DFT results

- HfZrTi2O8 (C222), -0.75% biaxial strain in the (001) plane: PBEsol E_strain 0.970 meV per atom, mean biaxial stress (tension positive) -1.468 GPa
- CoV2Se4 (C2/m), -1% uniaxial strain along [100]: LDA average volume per atom 15.8 Å3/atom
- K2ZrWO6 (P4/mmm, tetragonal): PBEsol electronic density of states near the Fermi level (within about 0.2 eV) 0.097 states/eV per atom
- double perovskite Cs2NaBiI6, (111) plane strained biaxially by -0.75%: r2SCAN E_strain 0.405 meV per atom, mean biaxial stress (tension positive) -0.168 GPa
- anatase TiO2 (I41/amd): r2SCAN (remark: doubtful: it includes the strain energy of another functional's geometry) heat of formation -3.30 eV per atom [experiment: formation enthalpy -3.23 eV/atom (anatase, 298 K)]
- LaNdO3 (P3m1, trigonal): PBE heat of formation -3.38 eV per atom
- InAlP2 (P3m1, trigonal), (0001) plane strained biaxially by +0.5%: GW (G₀W₀@PBE) calculated energy band gap 1.92 eV [experiment: In0.5Al0.5P (zincblende random alloy, F-43m): smallest direct gap 2.6 eV (film, low-temperature optical absorption)]
- CuGeO2 (P4/nmm): LDA heat of formation -0.84 eV per atom
- GeTaCSn (P3m1, trigonal): SevenNet-l3i5 (machine-learned potential) (remark: without LO-TO splitting) maximum zone-center phonon frequency (no LO-TO splitting) 582 cm^-1
- V2O5 (Pmmn, orthorhombic), +2% axial strain in the [100] direction: PET-OMAD-S (machine-learned potential) (remark: doubtful: it relaxed to a cell whose proportions differ from the given one's by over 8%) E_strain 2.400 meV per atom, applied uniaxial stress (σ > 0 for tension) 3.076 GPa
- rock salt CdSe: PW91 average volume per atom 23.6 Å3/atom [experiment: CdSe (P63mc): volume 28.05 Å³/atom (diffraction)]
- Mo2SSe2Te (P3m1, trigonal): HSE06@PBE calculated direct band gap 1.142 eV
- ZnSiN2 (R-3m, rhombohedral), ε_biax = -3% in the (0001) plane, all other strains zero: PBE calculated energy band gap 2.60 eV
- W3Mo2 (Fmmm, orthorhombic), (100) plane strained biaxially by -3.6%: PET-OMAD-S (machine-learned potential) E_strain 60.69 meV per atom, mean biaxial stress (tension positive) -18.43 GPa
- Ba2TiPbO6 (P4/mmm, tetragonal): PBE average volume per atom 14.7 Å3/atom
- NaNCO (R3m), +2.4% uniaxial strain along [0001]: PBE0 calculated direct band gap 6.730 eV
- Zn3PAs (Cmme, orthorhombic): PBEsol average volume per atom 18.8 Å3/atom
- InAlSb2 (R3m, rhombohedral), -2% axial strain in the [0001] direction: PBE mean strain normal to the load axis 0.450 %
- SbVS4 (P-6m2, hexagonal): PBE+D3(BJ) magnetic moment per atom 0.13 μB per atom
- CdAlS2Cl (P2/m, monoclinic): LDA electron band mass 0.24 m_e
- YScInN3 (I4mm, tetragonal): r2SCAN+rVV10 (remark: doubtful) electron band mass 0.33 m_e
- LiPS2 (C2/m), on the lattice of LiVS2: PBEsol mean nearest-neighbour distance 2.414 Å, ⟨d⟩ from the P site to its 6 NNs 2.384 Å
- HfSnO4 (Cmmm, orthorhombic), -2.4% axial strain in the [100] direction: HSE06@PBE calculated direct band gap 4.350 eV
- TaMoAs2I2 (Cm, monoclinic), -2% axial strain in the [010] direction: PBE+D3(BJ) a 12.92 Å, b-axis lattice constant 3.419 Å, c-axis lattice parameter 6.077 Å, D_calc 8.533 g/cc, mean nearest-neighbour distance 2.620 Å, shortest Mo–neighbor distance in the first coordination shell 2.541 Å
- Ge3S2Se (P-3m1): PBEsol (remark: without LO-TO splitting) maximum zone-center phonon frequency (no LO-TO splitting) 252 cm^-1
- Fe4Co3Ni (Cmmm), -1.5% biaxial strain in the (001) plane, other dimensions held: MEAM (force field) E_strain 8.620 meV per atom, mean biaxial stress (tension positive) -8.265 GPa
- NbTi2VSi4 (Pmmm, orthorhombic): PBEsol D_calc 5.141 g/cc, mean nearest-neighbour distance 2.552 Å, a 3.484 Å, b-axis lattice constant 4.342 Å, c-axis lattice parameter 7.513 Å, ⟨d⟩ from the Nb site to its 12 NNs 2.738 Å
- rock salt VO: r2SCAN (remark: not the ground state; doubtful: the cell is unstable against strain in DFT) elastic modulus C11 566.1 GPa, elastic modulus C12 110.3 GPa, elastic modulus C44 -98.86 GPa
- Ba3Co4Ge16 (I4/mmm, tetragonal): PBE a 6.411 Å, c-axis lattice parameter 22.46 Å
- rock salt ZrN, -0.8% axial strain in the [110] direction: PBEsol D_calc 7.433 g/cc, mean nearest-neighbour distance 2.272 Å, shortest N–neighbor distance in the first coordination shell 2.272 Å, longest N bond length in the first coordination shell 2.278 Å, mean strain normal to the load axis 0.239 % [experiment: unstrained ZrN (Fm-3m): density 7290 kg/m³ (theoretical pore-free density)]
- YHf2Zr (Pmm2, orthorhombic), +1.2% axial strain in the [001] direction: PET-MAD-S 1.6 (machine-learned potential) average volume per atom 24.8 Å3/atom
- Eu2SeTe (R-3m, rhombohedral): SevenNet-l3i5 (machine-learned potential) (remark: without LO-TO splitting) maximum zone-center phonon frequency (no LO-TO splitting) 109 cm^-1